DFT results

compound, symmetry, case, observed, functional, remark, computed band-gap energy [eV]
monoclinic TaNb2AsO10, Pm, -, -, PBEsol, -, 0.19
orthorhombic PAsO4, Pnma, ε_biax = -2.4% in the (001) plane, -, PBE+D3(BJ), -, 4.64
YNi2B2C, I4/mmm, -2% uniaxial strain along [001], "unstrained YNi2B2C (I4/mmm): band gap 0 eV (a metal, no gap)", r²SCAN, -, 0.00
monoclinic InAl2N3, Cm, ε_biax = +1.2% in the (010) plane, -, PBE0@PBE, -, 3.24
ordered In0.5Ga0.5S, -, "free-standing 2D crystal, ε_biax = -0.5% in plane", -, HSE06, -, 3.21
YSi2, P6/mmm, on the lattice of YGa2, "unstrained YSi2 (phase not stated): band gap 0 eV (metallic, no gap)", revTPSS, -, 0.00
cubic NiPt, Pm-3m, -, "Pt0.5Ni0.5 (alloy, disordered fcc, Fm-3m): band gap 0 eV (a metal, no gap)", PW91, -, 0.00
Zn5SSe3Te, Imm2, "+1.6% biaxial strain in the (001) plane, other dimensions held", -, PBE, -, 0.88
triclinic Zr7As4O8, P-1, -, -, PBEsol, doubtful: the gap is so narrow that the bands may be crossed or inverted, 0.09
trigonal YInGa2O6, P-3m1, -, -, HSE06, -, 3.57
rhombohedral B4C3, R-3m, -, -, RPBE, -, 0.86
HfSSe, -, free-standing 2D crystal, -, HSE06+SOC, -, 1.42
monoclinic Au2PdInSn4, P2/m, -, -, WC, -, 0.00
trigonal ordered Ge0.375Si0.625, P3m1, -, -, PBE0, -, 1.85
GaAl3N4, P1, Cm order with 42% unlike pairs, "Al0.75Ga0.25N (alloy, wurtzite, P63mc): band gap 5.25 eV (film, 300 K, deep-UV photoluminescence)", HSE06, -, 4.91
HfNbO4, P-4m2, at 10 GPa, -, r²SCAN, -, 0.00